Computed values

Formula; Symmetry; System; Functional; Remark; Result; measured
strontium iron phosphide (SrFe₅P₃); Cmcm, No. 63; -; DFT-r2SCAN; -; ΔH_f -0.5 eV/atom; -
tantalum cobalt arsenide (TaCo₂As₃); Pmn2₁, No. 31; -; r²SCAN+rVV10; -; ΔH_f -0.4 eV/atom; -
Y-Fe-Ni compound Y₉Fe₄Ni₂; P1̄, No. 2; (010) face; DFT-r2SCAN; -; surface energy γ 1.1 J/m²; -
Ca₄As₆O₁₉; I23, No. 197; -; DFT-r2SCAN; -; bulk elastic modulus 129 GPa; -
titanium manganese nitride (TiMn₂N); I4/mmm, No. 139; -; DFT-r2SCAN; -; "volumetric mass density 6.00 g/cm³; E_compound − E_competing phases 37 meV/atom; cohesive energy 4.92 eV/atom; electronic density of states at the Fermi level N(E_F) 0.55 per eV per atom"; -
Sc6Ge; Amm2; -; DFT-r2SCAN; the magnetic order is undecided; magnetic moment 0.0 μB per atom; -
copper indium oxide (CuInO); P4/nmm, No. 129; -; DFT-r2SCAN; -; magnetic moment 0.0 μB per atom; -
Ge5Si3O16; C2; (11-2) surface; DFT-r2SCAN; -; surface energy γ 1.3 J/m²; -
rock-salt CrSe; Fm3̄m, No. 225; -; DFT-r2SCAN; -; atomic volume 19 Å^3/atom; CrSe (P63/mmc): volume 17.69 Å³/atom (diffraction)
lutetium copper oxide (Lu₂Cu₂O₅); Pna2₁, No. 33; -; r²SCAN+U; -; ΔH_f -2.5 eV/atom; -
Ge₂S₄F; C222₁, No. 20; -; r²SCAN+rVV10; -; atomic volume 23 Å^3/atom; -
copper nickel oxide (Cu₂NiO₃); P2/c, No. 13; -; r²SCAN+U; -; ΔH_f -0.9 eV/atom; -